Calculated properties

| compound | symmetry | case | theory | enthalpy of formation [eV atom⁻¹] | measured |
|---|---|---|---|---|---|
| tin hexaselenohypodiphosphate (Sn2P2Se6) | #7 | - | r2SCAN+rVV10 | -0.30 | - |
| Ti3Zn2In2 | #65 | - | DFT (r2SCAN) | -0.19 | - |
| ordered PrTe0.5S0.5 | #160 | - | r2SCAN+rVV10 | -2.03 | - |
| MgAg5Hg2 | #55 | - | DFT (r2SCAN) | -0.05 | - |
| Sr8CaCu7F32 | #71 | - | r2SCAN+U | -3.21 | - |
| Tl2BaO2 | #166 | - | DFT (r2SCAN) | -1.51 | - |
| NaCu7In8Te16 | #82 | - | HSEsol | -0.42 | - |
| Pd7Se2 | P21/c | - | DFT (r2SCAN) | -0.17 | - |
| copper zinc tin sulphide (Cu2ZnSnS4) | #121 | - | r2SCAN+rVV10 | -0.57 | Cu2ZnSnS4 (I-4): formation enthalpy = -468 kJ/mol (at 298 K, by reaction calorimetry from simple sulphides) |
| bismuth disulfide (BiS2) | #12 | - | r2SCAN+D4 | -0.36 | - |
| CeThN2 | #166 | - | r2SCAN+rVV10 | -1.79 | - |
| BaLaAuS3 | Pnma | - | DFT (r2SCAN) | -1.84 | - |
| ordered Hg0.75Cd0.25Se | #31 | - | DFT (r2SCAN) | -0.38 | - |
| Zn2NI | #62 | - | r2SCAN+rVV10 | -0.35 | - |
| ordered In1.875Ga0.125TeS2 | #8 | - | HSEsol | -0.58 | - |
| CdAl4Sb4Te | #8 | nonmagnetic calculation | DFT (r2SCAN) | -0.28 | - |